Computed values

Task: estimate the DFT-PBE result for δ-niobium nitride.
Answer: K0 309 GPa
When NbN (Fm-3m) is measured, the bulk modulus is 319 GPa (on a polycrystal).

Q: What does MACE-MPA-0 (machine-learned potential) give for rhombohedral Al5As4Sb (space group R3m)?
A: The K0 is 75 GPa.

Task: estimate the SevenNet-0 (machine-learned potential) result for orthorhombic MoO4W (space group Pnc2) (remark: doubtful: it relaxed to a cell whose proportions differ from the given one's by over 8%).
Answer: K0 164 GPa

Q: What does GFN1-xTB (tight binding) give for orthorhombic Al5As2P3 (space group Imm2)?
A: The K0 is 69 GPa.

Task: estimate the PET-OMAD-S (machine-learned potential) result for orthorhombic MoSi6W2 (space group C222).
Answer: K0 211 GPa

Task: estimate the PET-OMat-S (machine-learned potential) result for tetragonal Co2HfSc (space group P4/mmm) (P4/mmm order with 67% unlike pairs).
Answer: K0 128 GPa

Task: estimate the PET-OMat-S (machine-learned potential) result for tetragonal AgAl3Ru4Ti2 (space group P4mm).
Answer: K0 156 GPa

Task: estimate the DFT-PBEsol result for tetragonal O2PdSr (space group P4/mmm) (on the lattice of BaPdO2).
Answer: K0 74 GPa